First-principles data

Calculations on trigonal Sc2CH2 in #164 (+0.5% biaxial strain parallel to (0001)) with HSE06 hybrid DFT yield a calculated band gap Eg of 0.0 eV. With DFT (PBEsol), we obtain for orthorhombic MnFe3B2 in #42 a wavenumber of the lowest-lying optical phonon at the Brillouin zone centre (negative if imaginary) of 185.3 1/cm. Calculations on AgRhO2 in P63/mmc with HSE06 hybrid DFT yield a calculated band gap Eg of 2.2 eV. In the lab, AgRhO2 (R-3m) shows an optical gap of 1.7 eV (the onset of absorption, at an unstated temperature, by diffuse reflectance, on a powder in KBr). With HSE06 hybrid DFT, we obtain for orthorhombic MoNb3CN2 in #71 a calculated band gap Eg of 0.0 eV. Calculations on orthorhombic Cd3Zn2SSe4 in #44 (-0.75% biaxial strain parallel to (001)) with M06 (remark: doubtful: the k-mesh, or the interpolation on it, may be too coarse) yield a calculated smallest direct gap of 2.253 eV. With PET-MAD-S 1.6 (machine-learned potential), we obtain for cubic La2BaSe4 in #227 a GH of 8.60 GPa, an aggregate Young's modulus Y (VRH) of 24.08 GPa, a C11 of 44.17 GPa, a C12 of 37.76 GPa, a C44 of 16.25 GPa and a Poisson's ratio (Voigt–Reuss–Hill average) of 0.399. Calculations on tetragonal Na2KBP2 in #139 with DFT (PBEsol) yield a static dielectric constant κ of 12. With DFT (PBEsol), we obtain for cubic AlCuNiTi in #216 an intrinsic resistivity at 300 K of 34 uOhm cm. With r2SCAN meta-GGA, we obtain for rhombohedral AgBa2O2I in #166 a wavenumber of the lowest-lying optical phonon at the Brillouin zone centre (negative if imaginary) of 40.52 1/cm, a directionally averaged lattice thermal conductivity κL at 300 K of 3.686 W m⁻¹ K⁻¹, a lattice thermal conductivity κ⊥ (normal to c) at 300 K of 3.832 W m⁻¹ K⁻¹, a lattice thermal conductivity parallel to c (300 K) of 3.395 W m⁻¹ K⁻¹ and an average lattice thermal conductivity of the isotopically pure crystal at 300 K of 3.700 W m⁻¹ K⁻¹. Calculations on monoclinic Zn2Mg2S3Se in #6 (uniaxial strain ε = +0.8% along [010]) with r2SCAN meta-GGA (remark: without LO-TO splitting) yield a highest Γ-point phonon frequency of 355 1/cm. Calculations on orthorhombic CuYC2 in #38 with MACE-MPA-0 (machine-learned potential) (remark: without LO-TO splitting) yield a highest Γ-point phonon frequency of 1179 1/cm. Calculations on orthorhombic SnZnAg2S2Se2 in #42 with r2SCAN meta-GGA yield a ΔEf of -0.5 eV atom⁻¹. With DFT (PBEsol), we obtain for tetragonal KCl2F in #123 a cell volume per atom of 24 A^3/atom. With vdW-DF3-opt1, we obtain for Li2AgAs in P63/mmc a ΔEf of -0.5 eV atom⁻¹. Calculations on cubic MgTe in #216 (uniaxial strain ε = -3.6% along [001]) with HSE06 hybrid DFT yield a calculated band gap Eg of 3.2 eV. As measured, unstrained MgTe (F-43m) has a band gap of 3.6 eV. Calculations on TiPdSi in P63mc with PET-OMat-S (machine-learned potential) yield a wavenumber of the lowest-lying optical phonon at the Brillouin zone centre (negative if imaginary) of 115.2 1/cm. Calculations on K2NaLiZn2Te4 in C222 with PBEsol+D3 yield a ΔEf of -0.8 eV atom⁻¹. With DFT (PBEsol), we obtain for rhombohedral ZnCuIrSr in #160 a wavenumber of the lowest-lying optical phonon at the Brillouin zone centre (negative if imaginary) of 63.92 1/cm. With r2SCAN meta-GGA, we obtain for InGa6Sb5As2 in R3m a near-Fermi-level density of states (DOS, window half-width ≈ 0.4 eV) of 0.042 states/eV per atom. With PET-OMat-S (machine-learned potential), we obtain for rhombohedral Y2MgSiO6 in #148 a GH of 80.77 GPa, an aggregate Young's modulus Y (VRH) of 206.6 GPa, a C11 of 301.4 GPa, a C12 of 111.7 GPa, a C13 of 64.87 GPa and a C33 of 316.6 GPa. Calculations on 4Hb-TaS2 in P63/mmc with r²SCAN+D3(BJ) yield a wavenumber of the lowest-lying optical phonon at the Brillouin zone centre (negative if imaginary) of 19.45 1/cm. With r²SCAN+rVV10, we obtain for tetragonal FeTi2H2 in #139 a near-Fermi-level density of states (DOS, window half-width ≈ 0.2 eV) of 0.228 states/eV per atom. With DFT (PBEsol), we obtain for anti-ReO3 Cu3N (uniaxial strain ε = +1.5% along [111]) a wavenumber of the lowest-lying optical phonon at the Brillouin zone centre (negative if imaginary) of 82.98 1/cm. With DFT (PBEsol), we obtain for tetragonal RhFe2V in #139 (remark: doubtful; without LO-TO splitting) a highest Γ-point phonon frequency of 275 1/cm.